DFT results

## MnFe2 (C2/m), -0.75% uniaxial strain along [100]
MEAM (force field) results
volume: 12 Å³/atom

## monoclinic ordered MgSn0.5Ge0.5N2 (Pc), -2% strain applied along the [001] axis
PET-MAD-S 1.6 (machine-learned potential) results
energy relative to the unstrained cell: 3.221 meV/atom
uniaxial stress, positive in tension: -3.907 GPa

## hexagonal WSi2
DFT-LDA results
lowest optical phonon at the zone centre (negative if imaginary): 156.7 cm⁻¹

## Ga3As3H2, two-dimensional crystal, fixed Ga3P3H2 cell
HSE06@PBE results
remark: doubtful
electron affinity: 1.7 eV

## trigonal PbGeSi2O8 (P3m1)
PET-OMAD-S (machine-learned potential) results
volume: 21 Å³/atom

## WHfS3Te (P3m1)
rev-vdW-DF2 results
density of states within about 0.2 eV of the Fermi level: 0.562 states/eV per atom

## rhombohedral ordered CdS0.2Se0.8 (R3m), biaxial ε_∥ = +1%, (001) plane
GGA-PBEsol results
mean electron effective mass: 0.06 m_e

## monoclinic CdSnO2 (P21/m), pressurized to 2 GPa
GGA-PBE results
mean electron effective mass: 0.43 m_e

## rhombohedral LiTiO2 (R-3m), fixed LiAlO2 cell
r²SCAN results
computed band gap: 0.0 eV

## trigonal LaYSc2O6 (P-3m1)
GGA-PBE results
volume: 15 Å³/atom

## monoclinic LaTi2SbO6 (Cm)
GGA-PBEsol results
formation energy: -2.7 eV/atom

## hexagonal Gd2In (P63/mmc)
MACE-MPA-0 (machine-learned potential) results
volume: 29 Å³/atom
observed: volume 28.57 Å³/atom (diffraction)

## Al3AsSb2 (Imm2)
revPBE+D3(BJ) results
lowest optical phonon at the zone centre (negative if imaginary): 60.44 cm⁻¹

## CdMnTe2 (Pmmm)
TPSS results
remark: doubtful
density of states within about 0.4 eV of the Fermi level: 0.185 states/eV per atom

## RbCsAu6S4 (Cm)
GGA-PBEsol results
remark: doubtful
hole mass (harmonic mean over directions): 1.567 m_e

## orthorhombic CoPd2Ni (Pmm2)
DFT-LDA results
density of states within about 0.2 eV of the Fermi level: 1.098 states/eV per atom
mean Fermi velocity: 2.883 10⁵ m/s
spin polarisation near the Fermi level: -70.71 %
largest spin moment on one atom: 1.897 μB

## Si6C5Ge (Cm), -1.5% biaxial strain in the (010) plane
GGA-PBEsol results
lattice constant a: 16.71 Å
lattice constant b: 3.168 Å
lattice constant c: 5.210 Å
density: 3.627 g/cm³
mean distance to the nearest neighbour: 1.913 Å
shortest distance from Si to its first shell of neighbours: 1.837 Å

## tetragonal RbI3 (I4/mmm)
GGA-PBEsol results
mean Fermi velocity: 4.825 10⁵ m/s

## tetragonal MoCo2Al (P4/mmm), fixed TiCo2Al cell
GGA-PBEsol results
remark: doubtful
elastic Debye temperature: 422.0 K

## cubic LiPt2 (Fd-3m)
PET-OMAD-S (machine-learned potential) results
shear modulus (Hill average): 81.13 GPa
Young's modulus (Hill average): 207.5 GPa
elastic constant C11: 230.8 GPa
elastic constant C12: 119.3 GPa
elastic constant C44: 104.3 GPa
Poisson's ratio (Hill average): 0.279

## trigonal ordered CdS0.25Se0.75 (P3m1)
r²SCAN results
remark: without LO-TO splitting
highest zone-center phonon frequency: 273 cm-1

## Na2F (P-3m1)
PET-MAD-S 1.6 (machine-learned potential) results
volume: 20 Å³/atom

## rhombohedral ScAlO3 (R3c)
MACE-MPA-0+D3(BJ) (machine-learned potential) results
bulk modulus: 183 GPa
observed: ScAlO3 (GdFeO3-type perovskite, Pnma): bulk modulus 218 GPa (isothermal, from high-pressure compression)

## hexagonal ScNi6AsP3 (P-6m2), -1.2% strain applied along the [0001] axis
GGA-PBE results
density of states within about 0.4 eV of the Fermi level: 0.562 states/eV per atom
energy relative to the unstrained cell: 1.119 meV/atom
uniaxial stress, positive in tension: -2.065 GPa